Simulation summary

TiCr2Ga5 in I4/mmm / r²SCAN (remark: not the ground state) / ρ_calc 6.854 g/cm^3 / average nearest-neighbor distance 2.644 Å / lattice constant a 3.926 Å / cell length c 15.73 Å / mean distance d_avg of the 12 nearest atoms from the Cr site 2.744 Å
Mo5Ni2 in C2/m, pressure: 6 GPa / r²SCAN / mean atomic volume 14.0 Å³/atom
AsPRb2Si in Ima2, same cell size and shape as K2SiAsP / GGA-PBEsol / hole conductivity effective mass (directional harmonic mean) 0.647 mₑ
CuCd2InSe4 in I-42m / PET-OMAD-S+D3(BJ) (machine-learned potential) / mean atomic volume 25.2 Å³/atom
Mn2MoNiO6 in R3, pressure: 8 GPa / GGA-PBEsol (remark: doubtful: it relaxed to a cell whose proportions differ from the given one's by over 8%) / net magnetic moment μ 0.40 μB per atom
Fe2MnSi in P4/mmm / GGA-PBEsol / net magnetic moment μ 0.78 μB per atom [measured: Fe2MnSi (Fm-3m): saturation moment per atom 0.55 μB (polycrystal, 3 K, vibrating sample magnetometry)]
C32H34N2O2S2 in P-1 / r2SCAN+D3(BJ) / softest optical mode frequency at q = 0 (negative if unstable) 31.79 cm^-1
FeNi4Pt in C2/m, [001]–[010] shear strain: +5.4% / BEEF-vdW / electronic density of states near the Fermi level (within about 0.2 eV) 0.814 states/eV per atom / DOS spin polarization near E_F -60.43 % / largest atomic spin magnetic moment 2.850 μ_B